- CoGe (Pnma), (001) surface, 12.1 Å film: r2SCAN+rVV10 calculated E_gap 0.00 eV [experiment: bulk CoGe (P213): band gap = 0 eV (metallic, no gap)]
- Fe4PtNi, (110) film, around 8 Å in thickness, indices relative to the ordered structure's axes, outermost Fe exchanged for Ru: HSEsol calculated E_gap 0.00 eV
- TiTaPtS6 (P1): DFT (LDA) calculated E_gap 0.00 eV
- tetragonal NbVRh2In (I4mm, No. 107): HISS calculated E_gap 0.00 eV
- Ti2Ga3 (P4/m), (100) surface, 15.5 Å film: hybrid DFT (HSE06) calculated E_gap 0.00 eV
- La2Y2LuP5 (C2/m): DFT (r2SCAN) calculated E_gap 0.00 eV
- MnFe5GeGa (Amm2): hybrid DFT (HSE06) calculated E_gap 0.00 eV
- ZnInSiN3 (Cc): hybrid DFT (HSE06) calculated E_gap 2.89 eV
- monoclinic MnCoFe6Pt2Ni6 (Cm, No. 8): HISS calculated E_gap 0.00 eV
- Tl2SeBr6 (I4/m), (101) surface, 17.7 Å film: DFT (LDA) calculated E_gap 1.82 eV
- AgCuAl4 (P3m1), (11-20) surface, 5.7 Å film: HISS calculated E_gap 0.00 eV
- LaIrSbO6 (P312), (11-20) surface, 5.3 Å film: HSEsol calculated E_gap 1.96 eV
- tetragonal In4SbSe3(100) (I4/mmm, No. 139), 5.9-Å-thick slab: hybrid DFT (HSE06) calculated E_gap 0.00 eV
- dititanium trioxide, (11-20) film, ≈8-Å-thick layer: hybrid DFT (HSE06) (remark: doubtful) calculated E_gap 0.43 eV
- orthorhombic Ba2Au2Sn (Immm, No. 71): r2SCAN+D3(BJ) calculated E_gap 0.00 eV
- CuFeSb, (100) film, thickness of about 8 Å, with substitution of the outermost Cu by Au: hybrid DFT (HSE06) calculated E_gap 0.00 eV
- trigonal InGaTe2 (P-3m1, No. 164), sheet, layer number N = 1: HISS calculated E_gap 2.33 eV
- FeTeO3F (P21/c), (001) surface, 12.3 Å film: hybrid DFT (HSE06) (remark: not the ground state) calculated E_gap 2.58 eV
- tetragonal Rh4Co5(110) (I4/mmm, No. 139), 10.8-Å-thick slab: rev-vdW-DF2 calculated E_gap 0.00 eV
- tetragonal TiTaNbRu3 (P4mm, No. 99): DFT (r2SCAN) calculated E_gap 0.00 eV
- monoclinic Sc2Ta3C4(001) (C2/m, No. 12), 20.6-Å-thick slab: hybrid DFT (HSE06) calculated E_gap 0.00 eV
- tetragonal BaLaAu4 (I-4m2, No. 119): MS1 calculated E_gap 0.00 eV
- SrYAgSSe2 (Cmcm): DD-r2SCANH calculated E_gap 2.60 eV
- rhombohedral ScMoO2 (R-3m, No. 166): hybrid DFT (HSE06) calculated E_gap 0.00 eV
- monoclinic Cd2MgZn3S6 (Pm, No. 6): DFT-PBEsol calculated E_gap 1.61 eV
- monoclinic Ba2Mg2Au2SiGe3 (C2, No. 5): DFT-PBEsol (remark: doubtful: it relaxed to a cell whose proportions differ from the given one's by over 8%) calculated E_gap 0.00 eV
- monoclinic Rb4Al2InGa3 (Cm, No. 8): hybrid DFT (HSE06) calculated E_gap 0.50 eV
- orthorhombic VMo3 (Immm, No. 71): HSE12s calculated E_gap 0.00 eV
- orthorhombic BaSr3Pd2Ag6Ga8 (Fmm2, No. 42): r2SCAN+SOC calculated E_gap 0.00 eV
- trigonal Fe2Al(0001) (P-3m1, No. 164), 12.7-Å-thick slab: v2-sregTM calculated E_gap 0.00 eV
- tetragonal MnAu2Ag (I-4m2, No. 119): HSEsol calculated E_gap 0.00 eV
- ZrTa8Nb2, (001) film, around 7 Å in thickness, indices relative to the ordered structure's axes, outermost Ta exchanged for V: HISS calculated E_gap 0.00 eV